Crystal, Symmetry, System, experimental value, Method, Remark, Result
C6H7FO3, P1, -, "a = 5.172, b = 5.281, c = 6.082 Å (150 K, X-ray diffraction, on the paper's own axes)", HSE06+D3, doubtful: two programs disagree under rVV10, length of lattice vector a 5.144 Å; b 5.248 Å
trigonal MgLaNi₂Sn₂ intermetallic, No. 164, -, -, DFT (r2SCAN), -, formation energy per atom -0.52 eV/atom
trigonal Co₅Pd₄Ni intermetallic, No. 156, under uniaxial strain of -1% in the [11̄00] direction, -, DFT-PBEsol, doubtful, density of electronic states g(E) within roughly 0.2 eV on either side of the Fermi level 0.992 states/eV per atom; spin polarization around the Fermi energy -66.74 %; energy relative to the unstrained structure 0.994 meV atom⁻¹
monoclinic CsRbAgBi intermetallic, No. 11, -, -, PET-MAD-S 1.6 (machine-learned potential), -, G_H 6.54 GPa; isotropic Young's modulus in the Voigt–Reuss–Hill (VRH) scheme 17.16 GPa; Poisson's ratio (Voigt–Reuss–Hill average) 0.312; longitudinal sound speed in the polycrystalline material 2.121 km s⁻¹; aggregate shear-wave velocity V_S 1.109 km s⁻¹; elastic Debye temperature θ_D 106.4 K